DFT results

Mn₂N₃Na (No. 12)
functional: r²SCAN
formation energy: -0.40 eV/atom

Li₄PtSn (No. 191)
functional: r²SCAN
formation energy: -0.51 eV/atom

Br₂CuTl (No. 122)
functional: r2SCAN+rVV10
formation energy: -0.61 eV/atom

Cs2RaBaBr6 (Fm-3m)
functional: r2SCAN+rVV10
formation energy: -2.19 eV/atom

BLaNNi (No. 129)
functional: r²SCAN
formation energy: -1.04 eV/atom

ClLa₄LuS₄ (No. 166), NSP calculation
functional: r²SCAN
formation energy: -2.24 eV/atom

tungsten oxytetrafluoride (WOF₄) (No. 85), NSP calculation
functional: r2SCAN+U+rVV10
formation energy: -2.70 eV/atom
experiment: WOF4 (C2/m): formation enthalpy = -1407 kJ/mol (298 K)

PdXe2F2 (I4/mmm)
functional: r²SCAN
formation energy: -0.70 eV/atom

Mn₂NiO₆ (No. 162)
functional: r2SCAN+U
formation energy: -1.40 eV/atom

Cu₂Ir₃MnPt₂ (No. 99)
functional: r²SCAN
formation energy: -0.19 eV/atom

TlOH (P-3m1)
functional: rev-vdW-DF2
formation energy: -0.80 eV/atom
experiment: TlOH (phase not stated): formation enthalpy = -238.9 kJ/mol (298 K)

LuRu2Si2 (I4/mmm)
functional: GGA-PBE
formation energy: -0.85 eV/atom

HfIrTa (No. 129)
functional: GGA-PBE
formation energy: -0.43 eV/atom

BaAu2SiS4 (I222)
functional: HSE
formation energy: -0.96 eV/atom

Fe₂H₆N₂Se₃ (No. 155)
functional: r²SCAN
formation energy: -0.36 eV/atom

Ba₂CuNbO₆ (No. 139)
functional: r²SCAN
formation energy: -2.51 eV/atom

CsKPt (No. 62)
functional: GGA-PBE
formation energy: -0.03 eV/atom

B₄CrMo (No. 191)
functional: r²SCAN
formation energy: -0.35 eV/atom

SrPdTl2 (Cmcm)
functional: GGA-PBE
formation energy: -0.43 eV/atom

double perovskite NiO₆Sr₂Te (No. 12)
functional: r²SCAN
formation energy: -2.14 eV/atom

ordered Ba₀.₄₅Sr₀.₅₅O (No. 123)
functional: r²SCAN
formation energy: -2.85 eV/atom

CoFe₂NPd (No. 123)
functional: r²SCAN
formation energy: -0.14 eV/atom

thallium molybdate (Tl₂MoO₄) (No. 5)
functional: r²SCAN
formation energy: -1.68 eV/atom

Cs2HgSnSe4 (I-42m)
functional: r2SCAN+rVV10
formation energy: -0.90 eV/atom

Ba₂KNb₃O₁₀ (No. 107)
functional: r²SCAN
formation energy: -2.94 eV/atom

lanthanum cobaltite (LaCoO₃) (No. 186)
functional: GGA-PBE
formation energy: -2.20 eV/atom
experiment: LaCoO3 (R-3c): formation enthalpy = -1232 kJ/mol (powder, 298.15 K, acid solution calorimetry)

BCo₆HfP₃ (No. 187)
functional: r²SCAN
formation energy: -0.55 eV/atom

Pt₂Se₂Ta₁₁W₃ (No. 99)
functional: r2SCAN+rVV10
formation energy: -0.34 eV/atom

KSbSr (No. 129)
functional: GGA-PBE
formation energy: -0.76 eV/atom

FK₃Mn₂P₂ (No. 139)
functional: r²SCAN
formation energy: -1.22 eV/atom

RhSn₂Sr (No. 63)
functional: r²SCAN
formation energy: -0.68 eV/atom

KLi₂MnS₄ (No. 121)
functional: GGA-PBE
formation energy: -0.89 eV/atom